Ag2ZnAlTe4 [Fmm2] by r2SCAN → mean atomic volume 30 Å^3/atom
La [P63/m] by MACE-MPA-0 (machine-learned potential) → mean atomic volume 37 Å^3/atom; vs measured: La (Fm-3m): volume = 37.03 Å³/atom (diffraction)
C14H24N2NiO15P4 [C2/c], at 1 GPa by r2SCAN+rVV10 → mean atomic volume 9 Å^3/atom; vs measured: C14H24N2NiO15P4 (C2/c) at ambient pressure: volume = 9.56 Å³/atom (293 K, diffraction)
Al3BNP3 [Cm, no. 8], (010) biaxial strain, ε = -1% by PET-MAD-S 1.6 (machine-learned potential) → mean atomic volume 15 Å^3/atom
MnP-type PdGe [Pnma], -1.2% biaxial strain in the (001) plane by SevenNet-0 (machine-learned potential) → mean atomic volume 17 Å^3/atom; vs measured: unstrained PdGe (Pnma): volume = 15.75 Å³/atom (diffraction)
Ge5CdSe4Te2 [Pmm2] by LDA → mean atomic volume 23 Å^3/atom
cubic Laves phase UOs2 by PBEsol → mean atomic volume 17 Å^3/atom; vs measured: volume = 17.68 Å³/atom (diffraction)
VCoGe [Pnma, no. 62], (100) biaxial strain, ε = +1% by r2SCAN → mean atomic volume 13 Å^3/atom
sodium aluminum hexafluoride [I4/mmm, no. 139], external pressure of 15 GPa by PBEsol → mean atomic volume 12 Å^3/atom; vs measured: Na3AlF6 (P21/c) at ambient pressure: volume = 11.74 Å³/atom (diffraction)
Sr2Cu3O5 [Cmmm, no. 65], +0.8% [100] uniaxial strain by SevenNet-0 (machine-learned potential) → mean atomic volume 14 Å^3/atom
LiBaOH [P4/nmm, no. 129] by PBEsol → mean atomic volume 14 Å^3/atom
Cu2Al3 [I4/mmm, no. 139] by MACE-MPA-0 (machine-learned potential) → mean atomic volume 14 Å^3/atom
WC-type tungsten mononitride by rSCAN → mean atomic volume 10 Å^3/atom; vs measured: volume = 10.23 Å³/atom (diffraction)
Ga3Al3Sb2PAs3 [Cm], +3% uniaxial strain along [100] by PET-MAD-S 1.6+D3(BJ) (machine-learned potential) → mean atomic volume 24 Å^3/atom
Sr2CdSb2 [Cmc21] by WC → mean atomic volume 32 Å^3/atom
Tl2SnSeTe [P21/m] by r2SCAN → mean atomic volume 35 Å^3/atom